Computed values

Q: What does r2SCAN meta-GGA give for rhombohedral Lu1 O3 Sc1 in R-3c?
A: The V/N is 13.3 Å^3/atom.

Q: What does DFT (PBE) give for fcc indium?
A: The V/N is 27.1 Å^3/atom.
Measurements on In (I4/mmm) find a volume of 26.02 Å³/atom (diffraction).

Task: estimate the DFT (PBE) result for tetragonal Cl3 I3 Na2 Pb2 in P-4m2.
Answer: V/N 42.7 Å^3/atom

Task: estimate the DFT-LDA result for monoclinic Co1 Ge2 Pd3 Si2 in Pm.
Answer: V/N 14.1 Å^3/atom

Q: What does DFT (PBEsol) give for monoclinic C5 Ge1 Pb5 Sn1 in Cm?
A: The V/N is 19.8 Å^3/atom.

Task: estimate the PET-OMat-S (machine-learned potential) result for tetragonal Ge1 Mo1 Si1 in I4mm.
Answer: V/N 14.4 Å^3/atom

Task: estimate the PET-OMat-S (machine-learned potential) result for orthorhombic Ge1 O6 Si2 in C222 (+2% equibiaxial strain in (100)).
Answer: V/N 15.2 Å^3/atom

Task: estimate the DFT (PBE) result for rhombohedral bismuth ferrite.
Answer: V/N 12.8 Å^3/atom
Measurements on BiFeO3 (R3c) find a volume of 12.40 Å³/atom (10 K, diffraction).

Q: What does DFT (PBEsol) give for cubic perovskite calcium titanate?
A: The V/N is 11.3 Å^3/atom.
In experiments on CaTiO3 (Pnma), the volume is 11.17 Å³/atom (298 K, diffraction).

Q: What does rev-vdW-DF2 give for InScPI in P-6m2?
A: The V/N is 30.9 Å^3/atom.

Q: What does PBE+D3(BJ) give for rhombohedral Bi1 S1 Sb1 Te2 in R3m (-1% equibiaxial strain in (0001))?
A: The V/N is 29.1 Å^3/atom.

Task: estimate the DFT (PBEsol) result for monoclinic Hf2 Si4 Ti1 Zr1 in Pm (+0.75% equibiaxial strain in (100)).
Answer: V/N 16.5 Å^3/atom

Task: estimate the PBE+D3(BJ) result for WCl2Br2 in Cm (at 3 GPa).
Answer: V/N 22.7 Å^3/atom

Q: What does DFT (PBEsol) give for orthorhombic Hf1 S4 Sn1 in Cmmm?
A: The V/N is 22.5 Å^3/atom.

Q: What does revPBE give for B2 W0.5Mo0.5 (initial symmetry P4/mmm)?
A: The V/N is 16.1 Å^3/atom.

Q: What does PET-OMAD-S (machine-learned potential) give for tetragonal Ag2 K1 S4 Sb1 in I-42m?
A: The V/N is 24.8 Å^3/atom.
As measured, it has a volume of 25.01 Å³/atom (diffraction).

Q: What does PET-MAD-S 1.6 (machine-learned potential) give for hexagonal Al1 In1 O3 in P6_3/mmc (-0.5% equibiaxial strain in (0001))?
A: The V/N is 10.8 Å^3/atom.

Q: What does MACE-MPA-0 (machine-learned potential) give for Co3Ni3P2As4 in Cm (-0.8% biaxial strain in the (010) plane)?
A: The V/N is 13.3 Å^3/atom.

Task: estimate the PBE+D3(BJ) result for hexagonal Mo3 Nb1 S8 in P-6m2.
Answer: V/N 17.6 Å^3/atom

Q: What does SevenNet-0 (machine-learned potential) give for Sb in P4/mmm?
A: The V/N is 30.0 Å^3/atom.
In the lab, Sb (R-3m) shows a volume of 30.21 Å³/atom (299 K, diffraction).

Q: What does r2SCAN meta-GGA give for tetragonal ordered Zr0.5Ti0.5S2 in P-4m2 (under 8 GPa)?
A: The V/N is 18.2 Å^3/atom.

Q: What does DFT (PBE) give for cubic BTO in Pm-3m (-0.8% equibiaxial strain in (001))?
A: The V/N is 12.9 Å^3/atom.
In the lab, unstrained BaTiO3 (Pm-3m) shows a volume of 13.14 Å³/atom (298 K, diffraction).

Q: What does DFT (PBEsol) give for monoclinic ordered Ta0.2Nb0.8P in C2/m?
A: The V/N is 15.9 Å^3/atom.

Task: estimate the Buckingham (force field) result for titanium dioxide-II (-2% uniaxial deformation along [010]).
Answer: V/N 9.9 Å^3/atom
Measurements on unstrained TiO2 (P42/mnm) find a volume of 10.41 Å³/atom (diffraction).

Q: What does DFT (PBEsol) give for HoOs2Ge2 in I4/mmm?
A: The V/N is 17.5 Å^3/atom.

Q: What does PET-OMat-S (machine-learned potential) give for chalcopyrite zinc tin arsenide?
A: The V/N is 26.3 Å^3/atom.
In the lab, ZnSnAs2 (I-42d) shows a volume of 25.04 Å³/atom (diffraction).

Q: What does GFN1-xTB (tight binding) give for rhombohedral As1 Ga1 In3 P3 in R3m (-2% equibiaxial strain in (0001))?
A: The V/N is 24.9 Å^3/atom.

Q: What does GFN1-xTB (tight binding) give for trigonal B2 N1 P1 in P3m1?
A: The V/N is 10.0 Å^3/atom.

Task: estimate the DFT (PBEsol) result for orthorhombic Ca2 O4 Ta1 in Cmce.
Answer: V/N 13.1 Å^3/atom

Q: What does PBE+U give for orthorhombic Cu2 F7 Mn1 Ni1 in Imma?
A: The V/N is 12.7 Å^3/atom.

Q: What does r2SCAN meta-GGA give for Cd3BN3 in P4/mmm?
A: The V/N is 13.4 Å^3/atom.

Q: What does rigid-ion Morse (force field) give for monoclinic Ge1 O4 Ti1 in P2_1/c (-3% uniaxial deformation along [100])?
A: The V/N is 9.8 Å^3/atom.